DFT results

| Formula | Space group | Theory | Result | experiment |
|---|---|---|---|---|
| monoclinic rubidium indium sulfide (RbInS₂) | C2/c | vdW-DF-cx | cell volume per atom 29.5 Å³ per atom | volume = 29.33 Å³/atom (diffraction) |
| SrB4O7 | Pmn21 | rVV10 | cell volume per atom 8.6 Å³ per atom | volume = 8.37 Å³/atom (diffraction) |
| corundum-type Ta₂Mg₄O₉ | - | DFT (LDA) | ΔEf -3.16 eV/atom | - |
| HgTe | F-43m | revTPSS | ωTO(Γ) 98.1 cm^-1 | zone-centre TO phonon = 116 cm⁻¹ (zincblende, 300 K) |
| smithsonite (ZnCO₃) | - | PBEsol, Reuss's bound, as under hydrostatic pressure | K0 125 GPa | bulk modulus = 124 GPa (compression equation of state) |
| CrPdO₂ delafossite | - | DFT (r2SCAN) | C44 47.7 GPa; C66 77.8 GPa | - |
| 1:2 ordered perovskite Ta₂MgBa₃O₉ | - | revPBE | ΔEf -2.85 eV/atom | - |
| galena (PbS) | - | AM05 | rigidity modulus μ of the isotropic aggregate 32.7 GPa; effective isotropic Young modulus Y 82.6 GPa; orientation-averaged Poisson's ratio 0.263; C11 142 GPa; C12 15.8 GPa; C13 15.8 GPa | shear modulus = 32.6 GPa (galena), Young's modulus = 71.5 GPa (galena), Poisson's ratio = 0.28 (galena, isotropic mean value for mineral), C11 = 127 GPa (rock salt, 300 K), C12 = 29.8 GPa (300 K) |